Calculated properties

## chalcopyrite CuAlS2 [I-42d], Bi substituting for S, 1 in 16
mBEEF results
net spin magnetic moment per cell: 0.995 μB
max. atomic spin moment m<sub>s</sub>: 0.247 μB

## tetragonal KLiSe [P4/nmm, no. 129]
PBEsol results
c<sub>44</sub>: 13.75 GPa
ν (Hill average): 0.243
polycrystalline longitudinal sound velocity: 4.059 km/s
polycrystalline transverse sound velocity: 2.364 km/s
elastic Debye temperature θ<sub>D</sub>: 271.4 K

## triclinic BCdLiO<sub>3</sub> (110) surface [P-1, no. 2], 8.8 Å slab
GAM results
ionisation energy: 5.18 eV

## BaSrAu2AsP [C2221]
r2SCAN results
volume: 25.5 Å³/atom

## Ca6RhPt [P-31c], neutral Pt-on-Rh antisite, 32-atom cell, from the pure elements
vdW-DF-cx results
remark: doubtful: it includes the strain energy of another functional's geometry
defect formation enthalpy ΔH<sub>f</sub>: -1.05 eV

## orthorhombic BaMgS<sub>2</sub> (100) surface [Pmmn, no. 59], 12.5 Å slab
HSE06 results
calculated E<sub>g</sub>^dir: 3.559 eV

## tetragonal CrGeMn<sub>2</sub>N [I4/mcm, no. 140]
HSE06 results
net magnetic moment μ: 1.34 μB/atom

## beta-MnO<sub>2</sub>
r2SCAN+rVV10 results
density of states N(E) averaged over approximately E<sub>F</sub> ± 0.4 eV: 0.058 states/eV per atom
max. atomic spin moment m<sub>s</sub>: 2.699 μB
measured: ordered moment 2.34 μB (for Mn)

## monoclinic In<sub>8</sub>S<sub>2</sub>Se<sub>5</sub>Te [Pm, no. 6], free-standing 2D crystal, thickness of 2 layers
BEEF-vdW results
remark: doubtful
ionisation energy: 5.77 eV

## monoclinic Cd<sub>2</sub>Mg<sub>2</sub>O<sub>5</sub>Zn [Cm, no. 8]
SevenNet-0 (machine-learned potential) results
B<sub>0</sub>: 107 GPa

## YTl2BiS4 [P2/m], Sn substituting for Bi, 1 in 4
r2SCAN results
energy of substitution: 0.42 eV

## hexagonal Au<sub>2</sub>Nb [P6/mmm, no. 191], antimony at the niobium position (Sb<sub>Nb</sub>), Sb doping level: 16.7%
HSE06 results
density of states N(E) averaged over approximately E<sub>F</sub> ± 0.4 eV: 0.360 states/eV per atom

## monoclinic Al<sub>2</sub>In<sub>4</sub>NP<sub>5</sub> [Pm, no. 6], neutral native phosphorus interstitial (P<sub>i</sub>), 24 atoms per supercell, pure elements as reference
PBEsol results
remark: doubtful: the cell isn't fully relaxed
defect formation enthalpy ΔH<sub>f</sub>: 1.94 eV

## AgW<sub>6</sub>, film with its surfaces parallel to the (110) planes, around 8 Å thick, {521} surface in the parent cubic setting
PBEsol results
density of states N(E) averaged over approximately E<sub>F</sub> ± 0.2 eV: 0.853 states/eV per atom

## tetragonal CSc<sub>4</sub>Sn<sub>2</sub> [I4/mmm, no. 139]
r2SCAN+D3(BJ)-ATM results
formation energy per atom: -0.91 eV per atom

## orthorhombic ordered In<sub>0.75</sub>Ga<sub>0.25</sub>Te [Pmmm, no. 47], neutral tellurium-site vacancy (V<sub>Te</sub>) (site 3 of 3), 32 atoms per supercell, pure elements as reference
PET-OMat-S (machine-learned potential) results
defect formation enthalpy ΔH<sub>f</sub>: 1.22 eV

## BaVF6 [R-3m], (11-20) surface, 7.4 Å film
r2SCAN results
max. atomic spin moment m<sub>s</sub>: 0.824 μB

## monoclinic GaIn<sub>4</sub>Se<sub>2</sub>Te<sub>3</sub> [Cm, no. 8], neutral tellurium-site vacancy (V<sub>Te</sub>) (site 2 of 3), periodic cell with 30 atoms
HSE06 results
density of states N(E) averaged over approximately E<sub>F</sub> ± 0.4 eV: 0.291 states/eV per atom

## galena (PbS) [Fm-3m], (110) surface, 12.5 Å film
r2SCAN results
surface energy σ: 0.33 J/m^2

## FrMnF3 [Pm-3m], neutral F vacancy, 30-atom cell
r2SCAN0 results
calculated largest spacing between adjacent energy levels near the Fermi level: 3.518 eV
calculated occupied-unoccupied gap: 2.056 eV
net spin magnetic moment per cell: 1 μB
max. atomic spin moment m<sub>s</sub>: 4.519 μB

## rhombohedral Cd<sub>3</sub>Mg<sub>2</sub>S<sub>3</sub>Se<sub>2</sub> (11-20) surface [R3m, no. 160], 6.2 Å slab
PBEsol results
calculated energy gap: 1.98 eV

## LuInI6 [C2], sheet, 1 layer
HSE06+D3 results
calculated energy gap: 2.78 eV

## tetragonal Nb<sub>4</sub>RhTi<sub>4</sub> (100) surface [I4/mmm, no. 139], 9.6 Å slab
r2SCAN+D3(BJ) results
surface energy σ: 2.52 J/m^2

## trigonal HfS<sub>8</sub>SnZr<sub>2</sub> [P3m1, no. 156]
revTPSS results
calculated largest spacing between adjacent energy levels near the Fermi level: 0.972 eV
calculated occupied-unoccupied gap: 0.972 eV

## monoclinic BaH<sub>4</sub>I<sub>2</sub>O<sub>2</sub> [C2/c, no. 15], sulfur at the iodine position (S<sub>I</sub>), 1 of 8 replaced
HSE06 results
cell parameter a: 11.34 Å
cell parameter along the b axis: 7.598 Å
unit cell dimension c: 8.651 Å
change in average atomic volume: -0.806 %

## tetragonal Al<sub>2</sub>CaCu<sub>2</sub> (100) surface [P4/nmm, no. 129], 4.1 Å slab
r2SCAN results
remark: doubtful
density of states N(E) averaged over approximately E<sub>F</sub> ± 0.2 eV: 0.541 states/eV per atom

## tetragonal NiO [I4/mmm, no. 139]
SCAN+rVV10 results
net magnetic moment μ: 1.00 μB/atom

## tetragonal AgBO<sub>2</sub> (110) surface [I-42d, no. 122], 4.9 Å slab
HSE06 results
electron affinity (EA): 2.98 eV

## monoclinic Ag<sub>3</sub>KTe<sub>2</sub> (110) surface [C2/m, no. 12], 4.3 Å slab
PBEsol+D3(BJ) results
calculated E<sub>g</sub>^dir: 2.003 eV

## CuAl2-type NiTa<sub>2</sub> [I4/mcm, no. 140], titanium at the nickel position (Ti<sub>Ni</sub>), 1 of 8 replaced
PBEsol results
energy of substitution: 1.87 eV

## monoclinic Al<sub>6</sub>AuPd<sub>5</sub> [P2/m, no. 10]
PBEsol results
volume: 14.4 Å³/atom

## tetragonal Al<sub>2</sub>CoCu<sub>2</sub>PtZr<sub>2</sub> [P-4m2, no. 115]
PBEsol results
density of states N(E) averaged over approximately E<sub>F</sub> ± 0.4 eV: 0.590 states/eV per atom